Compound	Symmetry	Method	Result	experimental value
Co2Fe3Mn	P-3m1	PBE	calculated density 8.156 g/cm^3; average distance from each atom to its closest neighbor 2.462 Å; unit cell dimension a 4.029 Å; c-axis length 4.930 Å; mean bond length between the Mn site and its 8 nearest neighbours 2.465 Å	-
stishovite (O2Si)	P4_2/mnm	WC	computed lowest direct band-gap energy E_dir 5.191 eV	optical gap = 8.75 eV (single crystal, 290 K, optical absorption threshold)